[B1WC] CsCuBr2I [I4/mmm, No. 139], cell parameters taken from CsAgBr2I: computed minimum direct band gap = 0.892 eV
[TPSSh] Cu6PbWSe8 [F-43m, No. 216] (remark: doubtful: the run may have ended in a false, metastable or unconverged electronic or spin state): computed minimum direct band gap = 0.231 eV
[rev-vdW-DF2] Pb2BiTaO6 [C2/m, No. 12], (100) plane strained biaxially by -3%: computed minimum direct band gap = 2.171 eV
[HSE03] SrTa4O11 [P6322, No. 182], uniaxial strain ∥ [1-100]: +2%: computed minimum direct band gap = 4.930 eV
[HSE06] InSe [P41212]: computed minimum direct band gap = 2.319 eV, optical transition energy (median) = 4.690 eV [experiment: InSe (rhombohedral, R3m): smallest direct gap = 1.35 eV]
[r²SCAN] LuZn2SbO6 [R3, No. 146]: computed minimum direct band gap = 2.939 eV
[SCAN0] LiCaBi [P63/mmc, No. 194] (remark: doubtful: the step to a band edge, which was taken from another method's bands, may not hold here): computed minimum direct band gap = 1.678 eV
[HSE06] TiSi2-type RuAl2, (001) plane strained biaxially by -2%: computed minimum direct band gap = 1.795 eV, E_strained − E_unstrained = 14.18 meV atom⁻¹, average in-plane stress (tensile positive) = -8.736 GPa
[WC] cubic double perovskite Ba2BiTaO6, at 2.5 gigapascals: computed minimum direct band gap = 2.461 eV [experiment: Ba2BiTaO6 (R-3): band gap = 3.2 eV (film, 40 nm, optical absorption)]
[HSE06+D3] C10H6Tl2F4N4 [C2/m, No. 12]: computed minimum direct band gap = 2.995 eV
[TASK] Ruddlesden-Popper barium orthostannate [I4/mmm, No. 139], shear strain of +1.5% between the [110] and [001] directions: computed minimum direct band gap = 4.679 eV
[TASK] Nb3TeBr7 [P3m1, No. 156], cell parameters taken from Nb3TeI7: computed minimum direct band gap = 1.153 eV